## NbMo5 [Cmmm, orthorhombic]
HSE06 hybrid DFT results
remark: without LO-TO splitting
highest Γ-point phonon frequency: 278 cm⁻¹

## LaPdGe [P6_3/mmc, hexagonal]
DFT (PBEsol) results
mean density of states in a window of roughly ±0.2 eV centred on EF: 1.016 states/eV per atom
orientationally averaged unscreened plasma frequency: 4.202 eV
Drude plasma frequency for light polarized in the basal plane: 4.686 eV
c-axis unscreened plasma energy: 3.011 eV
ρ0λ averaged over transport directions: 10.75 10⁻¹⁶ Ω m²
ρ0λ within the basal plane: 10.43 10⁻¹⁶ Ω m²

## Cs2CuPbF6 [Fm-3m, cubic]
r2SCAN meta-GGA results
remark: doubtful: the result may have an error that comes from the set-up or the analysis; without LO-TO splitting
highest Γ-point phonon frequency: 347 cm⁻¹

## BaLaNO [R3m, rhombohedral]
HSE06 hybrid DFT results
remark: without LO-TO splitting
highest Γ-point phonon frequency: 459 cm⁻¹

## InGaTe5 [I-4, tetragonal]
PET-OMAD-S (machine-learned potential) results
aggregate shear-wave velocity VS: 1.715 km/s
Debye temperature from elastic constants: 178.2 K

## WTaNb2C2 [P3m1]
HSE06 hybrid DFT results
theoretical band gap: 0.0 eV

## LaLuSe3 [Pnma, orthorhombic]
MACE-MPA-0 (machine-learned potential) results
formation energy: -2.0 eV atom⁻¹

## LiLa2AuO2Se2 [P-4m2, tetragonal]
MACE-MPA-0 (machine-learned potential) results
formation energy: -2.3 eV atom⁻¹

## ordered Sn2.5Si1.5C [R3m, rhombohedral]
HSE06 hybrid DFT results
average volume per atom: 20 Å³ per atom

## Ac4N2S3 [C2/m]
r²SCANh results
theoretical band gap: 2.1 eV

## In6AsSb5 [Pmm2]
DFT (PBEsol) results
bulk modulus B0: 44 GPa

## ordered Nb2In0.5Ga0.5 [C2/m, monoclinic]
DFT (PBEsol) results
bulk modulus B0: 162 GPa

## Ir2ZnGe [P4/mmm, tetragonal]
DFT-LDA results
mean density of states in a window of roughly ±0.2 eV centred on EF: 0.377 states/eV per atom

## Sr2YAuO6 [Fm-3m, cubic]
optPBE-vdW results
arithmetic mean of the Voigt and Reuss shear moduli: 63.16 GPa
Young's modulus (Voigt–Reuss–Hill average): 163.4 GPa
elastic tensor component C11: 287.3 GPa
elastic tensor component C12: 54.15 GPa
elastic tensor component C44: 40.83 GPa

## NaCuSe [Cmcm, orthorhombic]
r2SCAN meta-GGA results
εs: 10

## AlInSbBi [Pmm2, orthorhombic]
PET-OMAD-S+D3(BJ) (machine-learned potential) results
formation energy: 0.1 eV atom⁻¹

## WZ indium(III) arsenide
GFN1-xTB (tight binding) results
frequency of the lowest Γ-point optical mode (negative values denote imaginary frequencies): 14.98 cm⁻¹

## BaMgAu2Ga2 [P-3m1, trigonal]
r2SCAN meta-GGA results
mean density of states in a window of roughly ±0.2 eV centred on EF: 0.404 states/eV per atom
orientationally averaged unscreened plasma frequency: 5.022 eV
Drude plasma frequency for light polarized in the basal plane: 6.113 eV
ρ0λ averaged over transport directions: 16.56 10⁻¹⁶ Ω m²
ρ0λ within the basal plane: 11.25 10⁻¹⁶ Ω m²

## ZrV2C2 [R-3m, rhombohedral]
r²SCAN+rVV10+SOC results
average volume per atom: 12 Å³ per atom

## CaMg3H4N4 [P2]
MACE-MPA-0 (machine-learned potential) results
formation energy: -0.7 eV atom⁻¹

## Cd3Zn4Se7 [R3m, rhombohedral]
GW (G0W0 from r²SCAN) results
theoretical smallest valence-to-conduction band gap at the same k-point: 1.762 eV

## ordered K0.75Rb0.25Cl [Cmmm, orthorhombic]
DFT-LDA results
one-third of the trace of the high-frequency dielectric tensor: 2.401
long-wavelength refractive index n∞ averaged over polarisation directions: 1.549

## V9Ti2Re [Cmmm, orthorhombic], +1% (010) biaxial strain
HSE06 hybrid DFT results
average volume per atom: 14 Å³ per atom

## MnFe2Si [Fm-3m, cubic], +0.8% (110) biaxial strain
DFT (PBEsol) results
total magnetic moment per atom: 0.8 μ_B/atom
expt.: unstrained MnFe2Si (Fm-3m): saturation moment per atom = 0.4625 μB (2 K, spontaneous magnetization)